1. InAlPSb (space group R3m), +2% uniaxial strain along [11-20]: DFT-r2SCAN atomic volume 27.6 Å3/atom
2. CsCl-type LiPd: DFT-r2SCAN atomic volume 13.1 Å3/atom; vs observed: volume 13.19 Å³/atom (diffraction)
3. ZrCu2Cd (space group Fm-3m): DFT-PBE atomic volume 16.4 Å3/atom
4. Ga4TeSeS2 (space group Fmm2): DFT-PBEsol atomic volume 22.6 Å3/atom
5. Hf2TiMoSi4 (space group Pm): SevenNet-l3i5 (machine-learned potential) atomic volume 15.8 Å3/atom
6. Zr2GeSiO8 (space group I-4), +2.4% uniaxial strain along [110]: DFT-PBE atomic volume 10.5 Å3/atom
7. Sn2GeSiO8 (space group I-4): rigid-ion Morse (force field) atomic volume 10.5 Å3/atom
8. Pt3Zn3GaSn (space group Amm2): DFT-PBE atomic volume 16.2 Å3/atom
9. PtRuGeSi (space group Pmc21): MACE-MPA-0 (machine-learned potential) atomic volume 15.2 Å3/atom
10. Ru3Ga4 (space group C2/m): DFT-PBEsol atomic volume 16.2 Å3/atom
11. Hf5Zr5Pt6 (space group Amm2): PET-MAD-S 1.6 (machine-learned potential) atomic volume 19.6 Å3/atom
12. CrCTe (space group Pmn21): MACE-MPA-0 (machine-learned potential) (remark: doubtful: it relaxed to a cell whose proportions differ from the given one's by over 8%) atomic volume 15.2 Å3/atom
13. Li3La (space group P4/mmm): DFT-PBEsol atomic volume 26.0 Å3/atom
14. Li4I3Cl (space group Pm-3m): DFT-PBE atomic volume 25.1 Å3/atom
15. HgZnSiSe2S2 (space group P-4), -1.5% biaxial strain in the (110) plane: MACE-MPA-0 (machine-learned potential) atomic volume 24.1 Å3/atom
16. ScGa2AlN4 (space group Pm): SevenNet-l3i5 (machine-learned potential) atomic volume 12.1 Å3/atom
17. Ga3P2N (space group Cc), +2% strain applied along the [100] axis: PET-MAD-S 1.6 (machine-learned potential) atomic volume 17.0 Å3/atom
18. Ge5C3 (space group P3m1), at 4 GPa: DFT-PBEsol atomic volume 14.8 Å3/atom
19. NiCu (space group P-6m2): DFT-PBE atomic volume 11.4 Å3/atom
20. Mo2Se3Te (space group P3m1), +1.5% strain applied along the [0001] axis: PET-MAD-S 1.6+D3(BJ) (machine-learned potential) atomic volume 22.1 Å3/atom
21. CoAg2Al5 (space group P-3m1): EAM (force field) (remark: doubtful: it relaxed to a cell whose proportions differ from the given one's by over 8%) atomic volume 16.1 Å3/atom
22. WMoS2Se2 (space group P-6m2), under biaxial strain of +1% in the (0001) plane: PET-OMat-S+D3(BJ) (machine-learned potential) atomic volume 18.9 Å3/atom
23. PtRu3 (space group R-3m), -4.5% uniaxial strain along [1-100]: DFT-PBE atomic volume 14.0 Å3/atom
24. InB3P4 (space group P-43m): GFN1-xTB (tight binding) atomic volume 15.6 Å3/atom